Simulation summary

formula, symmetry, system, method, atomic volume [A^3/atom], expt.
ordered InAs₀.₈Sb₀.₂, I-4, -, GGA-PBEsol, 29.4, -
BiGaO₃, Pcca, +0.75% biaxial strain in the (010) plane, r²SCAN, 14.0, -
Zr3PtCu2Al3, P-62m, -, MS2, 16.8, -
B4P2AsSb, R3m, at 6 GPa, r²SCAN, 13.2, -
TaAl₂, P4/mmm, -, WC, 21.0, -
HgScAu₂Si₂, P-6m2, -, GGA-PBEsol, 17.9, -
Al2NP, Pmn21, at 6 GPa, MS-B86bl, 14.2, -
GaAl2P2Sb, I-4m2, -2.4% uniaxial strain along [001], GGA-PBEsol, 22.8, -
ZnIn₃BiTe₄, P1, -, GGA-PBEsol, 34.0, -
beta-PbO2, P42/mnm, -, PET-OMAD-S (machine-learned potential), 14.3, volume 13.88 Å³/atom (diffraction)
Sn₂Bi₂STe₄, P-3m1, -, rVV10, 33.2, -
ordered Mg₀.₂₅Cd₀.₂₅Zn₀.₅S, R3m, -, SevenNet-l3i5 (machine-learned potential), 22.4, -
CuPdNi₂Ge₂, P4mm, -, MACE-MPA-0 (machine-learned potential), 13.6, -
brownmillerite-type Sr₂In₂O₅, -, -0.8% uniaxial strain along [100], r²SCAN, 15.6, unstrained Sr2In2O5 (Ima2): volume 15.46 Å³/atom (diffraction)
Cu₃AgCl₄, I-42m, -, r²SCAN, 20.9, -
HgBe₄Se₄Te, Imm2, -, PET-OMAD-S (machine-learned potential), 20.0, -